DFT results

| crystal | space group | case | theory | remark | result | experimental value |
|---|---|---|---|---|---|---|
| tetragonal K3TaO8 | I-42m, no. 121 | Hf atom occupying a Ta lattice site, on 1 of 4 sublattice sites | AM05 | - | theoretical maximum gap around the Fermi energy 3.118 eV; theoretical E_LUMO − E_HOMO 0.000 eV | - |
| KRb2Au3Sb2 | R-3m | neutral Rb-on-K antisite, 32-atom cell | HSE06@PBE | - | theoretical maximum gap around the Fermi energy 1.557 eV; theoretical E_LUMO − E_HOMO 1.557 eV | - |
| zhangpeishanite (BaFCl) | - | - | HSE06@PBE | - | theoretical maximum gap around the Fermi energy 6.815 eV; theoretical E_LUMO − E_HOMO 6.815 eV | - |
| Sn3SiO8 | Cmmm | neutral Li interstitial, 24-atom cell | PBE | - | theoretical maximum gap around the Fermi energy 1.503 eV; theoretical E_LUMO − E_HOMO 0.000 eV | - |
| SnBiSbTe4 | - | sheet | HSE06@PBE | - | theoretical maximum gap around the Fermi energy 0.911 eV; theoretical E_LUMO − E_HOMO 0.911 eV | - |
| plumbous chloride | - | Te atom occupying a Cl lattice site in a sheet, 12.5% Te-doped | HSE06 | - | theoretical maximum gap around the Fermi energy 2.331 eV; theoretical E_LUMO − E_HOMO 0.636 eV; total magnetic moment per cell 1 μ_B; largest single-site spin moment (m_max) 0.414 μ_B | - |
| tetragonal Na4Li2MnCl8 | I4/mmm, no. 139 | neutral Na on the Li site, simulation box of 30 atoms | r2SCAN | - | theoretical maximum gap around the Fermi energy 3.665 eV; theoretical E_LUMO − E_HOMO 3.665 eV | - |
| hexagonal ordered Ge1.5Si1.5N4 | P-6, no. 174 | neutral N vacancy (next to 3 Si), simulation box of 28 atoms | RPBE | - | theoretical maximum gap around the Fermi energy 2.118 eV; theoretical E_LUMO − E_HOMO 0.000 eV | - |
| Ga2SeS | P63mc | P substituting for S, under -1.5% of biaxial strain in the (0001) plane, 1 in 8 | SCAN | doubtful: the moment doesn't fit the electron count, so bands are partly filled on this k-mesh | theoretical maximum gap around the Fermi energy 1.136 eV; theoretical E_LUMO − E_HOMO 0.000 eV | - |
| orthorhombic TlPbPS4 | Pnma, no. 62 | - | HSE06@PBE | - | theoretical maximum gap around the Fermi energy 2.514 eV; theoretical E_LUMO − E_HOMO 2.514 eV | - |
| monoclinic ScInSi2O7 | C2, no. 5 | N atom occupying an O lattice site (site 3 of 4), on 1 of 21 sublattice sites | PBEsol0 | doubtful | theoretical maximum gap around the Fermi energy 3.421 eV | - |
| wurtzite GaN | P63mc | P substituting for N, 1 in 18 | HSE06@PBE | - | theoretical maximum gap around the Fermi energy 2.425 eV; theoretical E_LUMO − E_HOMO 2.425 eV | undoped GaN (wurtzite, P63mc): band gap = 3.4 eV (at Γ) |
| monoclinic dibasic sodium phosphate | P21, no. 4 | N atom occupying an O lattice site (site 4 of 4), on 1 of 16 sublattice sites | HSE06@PBE | - | theoretical maximum gap around the Fermi energy 2.781 eV; theoretical E_LUMO − E_HOMO 2.601 eV; total magnetic moment per cell 1 μ_B; largest single-site spin moment (m_max) 0.274 μ_B | - |
| Al4TeSe2S | P3m1 | Sn substituting for Al (site 4 of 4), under +0.75% of biaxial strain in the (0001) plane (on the ordered crystal's own axes), 6.25% Sn | B3LYP | - | theoretical maximum gap around the Fermi energy 1.016 eV; theoretical E_LUMO − E_HOMO 0.000 eV | - |
| orthorhombic In2AlN3 | Imm2, no. 44 | - | LDA | - | theoretical maximum gap around the Fermi energy 0.735 eV; theoretical E_LUMO − E_HOMO 0.735 eV | - |
| triclinic SrFe2P4O14 | P-1, no. 2 | - | PBE0 | not the ground state | theoretical maximum gap around the Fermi energy 4.501 eV; theoretical E_LUMO − E_HOMO 4.501 eV; largest single-site spin moment (m_max) 4.104 μ_B | - |
| trigonal ordered CdS0.5Se0.5 | P3m1, no. 156 | -2.4% biaxial strain in the (0001) plane | PBE | - | theoretical maximum gap around the Fermi energy 0.607 eV; theoretical E_LUMO − E_HOMO 0.607 eV | - |
| Sn4S7Se | P3m1 | neutral S vacancy (site 2 of 7), 36-atom cell | HSE06 | - | theoretical maximum gap around the Fermi energy 1.274 eV; theoretical E_LUMO − E_HOMO 1.274 eV | - |
| gallium monoarsenide | - | neutral As vacancy, simulation box of 32 atoms | PBE | - | theoretical maximum gap around the Fermi energy 0.487 eV; theoretical E_LUMO − E_HOMO 0.000 eV | undoped GaAs (F-43m): band gap = 1.42 eV (298 K, direct) |
| rhombohedral ordered Sc0.6Al0.4N | R-3m, no. 166 | Mg atom occupying an Al lattice site, 16.7% Mg-doped | PBE | - | theoretical maximum gap around the Fermi energy 0.464 eV; theoretical E_LUMO − E_HOMO 0.000 eV | - |
| GaAlN2 | P3m1 | O substituting for N (next to 4 Al), 25% O | HSE06 | - | theoretical maximum gap around the Fermi energy 1.764 eV; theoretical E_LUMO − E_HOMO 0.000 eV | - |
| tetragonal ordered BaZr0.5Ti0.5O3 | P4mm, no. 99 | neutral Ti vacancy, simulation box of 40 atoms | r2SCAN+D3(BJ)-ATM | - | theoretical maximum gap around the Fermi energy 2.507 eV; theoretical E_LUMO − E_HOMO 0.000 eV | undoped BaZr0.5Ti0.5O3 (alloy, Pm-3m): band gap = 3.3 eV (diffuse reflectance) |
| Lu3InN4 | C2/m | neutral In vacancy, 32-atom cell | r2SCAN | - | theoretical maximum gap around the Fermi energy 1.390 eV; theoretical E_LUMO − E_HOMO 0.000 eV | - |
| rutile GeO2 | P42/mnm | neutral O vacancy, under -2% of biaxial strain in the (001) plane, 24-atom cell | HSE06@PBE | - | theoretical maximum gap around the Fermi energy 3.368 eV; theoretical E_LUMO − E_HOMO 3.368 eV | undoped GeO2 (rutile, P42/mnm): optical gap = 5.35 eV (direct-allowed transition) |
| tetragonal strontium hafnium oxide | I4/mcm, no. 140 | Pb atom occupying a Sr lattice site, on 1 of 8 sublattice sites | PBEsol | - | theoretical maximum gap around the Fermi energy 3.911 eV; theoretical E_LUMO − E_HOMO 3.911 eV | undoped SrHfO3 (cubic perovskite, Pm-3m): band gap = 6.1 eV |
| trigonal MgGe2Br6 | P-3m1, no. 164 | - | RPBE | - | theoretical maximum gap around the Fermi energy 2.407 eV; theoretical E_LUMO − E_HOMO 2.407 eV | - |
| trigonal ordered W0.5Mo0.5SSe | P3m1, no. 156 | neutral Se vacancy (next to 3 W), simulation box of 24 atoms | HSE06@PBE | - | theoretical maximum gap around the Fermi energy 0.938 eV; theoretical E_LUMO − E_HOMO 0.938 eV | W0.5Mo0.5SSe (alloy, P63/mmc): optical gap = 1.74 eV (nanostructure, UV-Vis absorbance) |
| WMoS3Te | P3m1 | P substituting for S (site 3 of 3), 1 in 12 | PBE+D3(BJ) | - | theoretical maximum gap around the Fermi energy 0.346 eV; theoretical E_LUMO − E_HOMO 0.000 eV | - |
| Mg3ZnO4 | Pm-3m | neutral H interstitial, 32-atom cell | PBE | - | theoretical maximum gap around the Fermi energy 1.492 eV; theoretical E_LUMO − E_HOMO 0.000 eV | - |
| monoclinic ordered In0.75Ga0.25N | Pm, no. 6 | - | r2SCAN | - | theoretical maximum gap around the Fermi energy 0.346 eV; theoretical E_LUMO − E_HOMO 0.346 eV | - |
| tetragonal magnesium monoxide | P42/mnm, no. 136 | - | revTPSS | - | theoretical maximum gap around the Fermi energy 3.461 eV; theoretical E_LUMO − E_HOMO 3.461 eV | MgO (rocksalt, Fm-3m): band gap = 7.77 eV (300 K) |
| ringwoodite (dimagnesium silicate) | - | - | r2SCANh | - | theoretical maximum gap around the Fermi energy 6.529 eV; theoretical E_LUMO − E_HOMO 6.529 eV | Mg2SiO4 (forsterite, Pnma): band gap = 7.8 eV |